With HSE, we obtain for ScTaN2 (#160) (remark: doubtful) a calculated energy gap of 0.4 eV.
With HSE06+D3(BJ), we obtain for HfZrTi2Se2Te6 (#6) (superlattice with 1/1 periodicity) a calculated energy gap of 0.0 eV.
With HSE12, we obtain for MnCrB2 (#119) (superlattice with 1/1 periodicity) a calculated energy gap of 0.0 eV.
With HLE17, we obtain for Mo3MnInSnC2 (#156) (superlattice with 1/1 periodicity) a calculated energy gap of 0.0 eV.
Calculations on In4SeS (R3m) (1 + 1 superlattice) with HISS yield a calculated energy gap of 0.0 eV.
Calculations on cubic inverse perovskite Ca3GeO with vdW-DF-cx yield a calculated energy gap of 0.0 eV. In the lab, Ca3GeO (Imma) shows a band gap of 0.8 eV (powder, diffuse reflectance).
With GGA-PBEsol, we obtain for BaSrCu2Si4 (#38) (superlattice with 1/1 periodicity) a calculated energy gap of 0.0 eV.
Calculations on Mn2Mo2Fe (#83) (superlattice with 1/1 periodicity) with r²SCAN (remark: doubtful) yield a calculated energy gap of 0.0 eV.
Calculations on Sc2Te3 (I41md) with WC yield a calculated energy gap of 1.6 eV.
With HSE, we obtain for Ti2W2Co2CuAg (#6) (superlattice with 1/1 periodicity) a calculated energy gap of 0.0 eV.
Calculations on Cu2Zn2Ge (#164) with HSE12s yield a calculated energy gap of 0.0 eV.
Calculations on Mg2SiAl2 (#10) with MS0 yield a calculated energy gap of 0.0 eV.
Calculations on La2Pd2Ga4SiGe (#25) (superlattice with 1/1 periodicity) with PBEsol+SOC yield a calculated energy gap of 0.0 eV.
With GGA-PBEsol, we obtain for ZrPtNiCd (#216) a calculated energy gap of 0.0 eV.
Calculations on MoAl5 (#182) with GGA-PBEsol yield a calculated energy gap of 0.0 eV.
With r2SCAN+rVV10, we obtain for silver indium telluride (AgInTe2) (#31) a calculated energy gap of 0.0 eV. In experiments on AgInTe2 (I-42d), the band gap is 0.96 eV.